## MnAu5 (space group P-62m), +6.75% shear strain between [0001] and [1-100]
MS-PBEl results
density of states within about 0.2 eV of the Fermi level: 0.347 states/eV per atom
spin polarisation near the Fermi level: -18.00 %
largest spin moment on one atom: 4.254 μB

## ordered Sc<sub>2</sub>P<sub>0.5</sub>As<sub>0.5</sub>Bi (space group P2/m), under 0.5 GPa
PBEsol results
density of states within about 0.2 eV of the Fermi level: 0.386 states/eV per atom

## Cl<sub>2</sub>CsF<sub>2</sub>In (space group P4/mmm)
HSE06 results
onset of strong absorption (10 per μm): 6.530 eV
reflectance at 589 nm: 5.242 %
refractive index at 589 nm: 1.594
extinction coefficient at 589 nm: 0.000
refractive index at 193 nm: 1.835
extinction coefficient at 193 nm: 0.141

## STe<sub>5</sub>Zn<sub>6</sub> (space group Cm), biaxially strained by +2% in the (001) plane
HSE06+D3(BJ) results
lowest optical phonon at the zone centre (negative if imaginary): 41.30 cm⁻¹

## Al<sub>4</sub>AsIn<sub>2</sub>PSb<sub>4</sub> (space group Cm)
r2SCAN results
mean distance from P to its 4 nearest neighbours: 2.548 Å
mean distance from As to its 4 nearest neighbours: 2.614 Å

## S<sub>3</sub>Se<sub>3</sub>Sn<sub>2</sub>Zr (space group P3m1), biaxially strained by -1% in the (0001) plane
rVV10 results
lowest optical phonon at the zone centre (negative if imaginary): 19.83 cm⁻¹

## Sn<sub>4</sub>TaV<sub>3</sub> (space group Amm2)
PBEsol results
volume: 19.6 Å³ per atom

## SrP (space group C2/m)
r²SCAN+SOC results
volume: 31.4 Å³ per atom
observed: SrP (P-62m): volume 28.14 Å³/atom (diffraction)

## C<sub>4</sub>TiV<sub>3</sub> (space group Pmm2)
AM05 results
energy of formation: 0.08 eV per atom

## AlO<sub>2</sub>SY (space group P4mm)
r2SCAN results
mean electron mass: 0.49 electron masses

## FrRb<sub>3</sub>Se<sub>2</sub> (space group P-4m2)
HSE06 results
theoretical band gap: 2.33 eV

## AlGaTe2 (space group P4/mmm)
AM05 results
remark: doubtful
energy of mixing from GaTe and AlTe in the Fm-3m structure: -7.841 meV/atom

## ordered Mg<sub>0.5</sub>Zn<sub>0.5</sub>PbBr<sub>4</sub> (space group C2/m), uniaxial [010] strain of -4.5%
rVV10 results
energy relative to the unstrained cell: 7.500 meV/atom
uniaxial stress, positive in tension: -1.802 GPa

## Cl<sub>4</sub>K<sub>2</sub>Te (space group I4/mmm)
HSE06 results
theoretical band gap: 2.99 eV

## LiS<sub>8</sub> (space group P-1), under 3 GPa
LDA results
density of states within about 0.2 eV of the Fermi level: 0.222 states/eV per atom

## CN<sub>2</sub>Si (space group Pmn2<sub>1</sub>), biaxially strained by +3% in the (001) plane
r2SCAN results
longest distance from C to its first shell of neighbours: 1.597 Å
strain normal to the (001) plane: -2.577 %

## CuInNiPd (space group I-4m2)
PBEsol results
remark: without LO-TO splitting
top optical phonon: 227 cm⁻¹

## 1T-vanadium(IV) selenide (space group P-3m1), uniaxial [0001] strain of -1%
MGGAC results
theoretical band gap: 0.00 eV

## MoRhPt2Al4 (space group P4mm)
PBEsol results
remark: doubtful: the cell is unstable against strain in DFT
elastic constant C11: 180.5 GPa
elastic constant C12: 248.1 GPa
elastic constant C13: 165.2 GPa
elastic constant C33: 269.1 GPa
elastic constant C44: 106.4 GPa

## 4Ha-tantalum(IV) selenide, biaxially strained by -1% in the (0001) plane
HSE06+D3(BJ) results
volume: 20.0 Å³ per atom
observed: unstrained TaSe2 (P63/mmc): volume 21.58 Å³/atom (diffraction)

## Ba<sub>3</sub>CdO<sub>4</sub> (space group Cmmm)
PBEsol results
shear modulus (Hill average): 25.72 GPa
Young's modulus (Hill average): 67.92 GPa
Poisson's ratio (Hill average): 0.321
longitudinal speed of sound in a polycrystal: 3.889 km/s
transverse speed of sound in a polycrystal: 1.998 km/s

## AlAsIn<sub>2</sub>P<sub>2</sub> (space group I-4m2), under 3 GPa
r2SCAN results
change in volume: -3.777 %

## lead(IV) fluoride (PbF<sub>4</sub>) (space group I4<sub>1</sub>/amd)
LDA results
theoretical band gap: 1.65 eV

## Ba<sub>2</sub>La<sub>2</sub>O<sub>2</sub>Se<sub>3</sub> (space group C2/m)
r2SCAN results
mean electronic relative permittivity: 4.976
long-wavelength refractive index (mean over directions): 2.231